zincblende SiGe by GFN1-xTB (tight binding) -> V/N 23.1 Å³ per atom
Ni2PdIrGe2 (P4mm, tetragonal) by LDA -> V/N 12.9 Å³ per atom
ScSbNi<sub>2</sub>O<sub>6</sub> (R3, #146) by HSE06 (remark: not the ground state) -> V/N 10.8 Å³ per atom
Ti<sub>2</sub>Ni (I4/mmm, #139), +2.4% (001) biaxial strain by r²SCAN -> V/N 14.7 Å³ per atom; vs experimental value: unstrained Ti2Ni (Fd-3m): volume = 15.11 Å³/atom (diffraction)
SbGa<sub>3</sub>Se<sub>4</sub>TeS (Cm, #8) by r²SCAN -> V/N 28.3 Å³ per atom
Al<sub>2</sub>AsSb (Pmn2<sub>1</sub>, #31), at 1.5 GPa by PET-OMAD-S (machine-learned potential) -> V/N 25.2 Å³ per atom
Ga<sub>5</sub>AlN<sub>4</sub>As<sub>2</sub> (P3m1, #156) by HSE06 -> V/N 15.0 Å³ per atom
SnSi<sub>4</sub>Ge<sub>2</sub>C (Cm, #8), -3% (001) biaxial strain by HISS -> V/N 18.2 Å³ per atom
α2-Ti<sub>3</sub>Al by GGA-PBEsol -> V/N 16.1 Å³ per atom; vs experimental value: volume = 16.72 Å³/atom (300 K, diffraction)
TaRu<sub>3</sub> (Pm-3m, #221) by LDA -> V/N 14.1 Å³ per atom
L12 FePd3 (Pm-3m), +1.5% biaxial strain in the (110) plane by SevenNet-l3i5 (machine-learned potential) -> V/N 15.1 Å³ per atom
TiHfV<sub>2</sub>N<sub>4</sub> (P3m1, #156) by HSE06 -> V/N 11.3 Å³ per atom
InScAl<sub>3</sub>N<sub>5</sub> (R3m, #160), uniaxial strain ∥ [0001]: +1.2% by LDA -> V/N 12.0 Å³ per atom
InGa<sub>2</sub>AlP<sub>4</sub> (Amm2, #38) by r2SCAN+D3(BJ)-ATM -> V/N 21.4 Å³ per atom
AsSeCl (P3m1), +1.5% biaxial strain in the (0001) plane by vdW-DF-C09 -> V/N 23.5 Å³ per atom
Sb<sub>2</sub>Se<sub>2</sub>Te (R-3m, #166) by r2SCAN+D3(BJ) -> V/N 28.8 Å³ per atom; vs experimental value: Sb2Se2Te (R3m): volume = 28.79 Å³/atom (diffraction)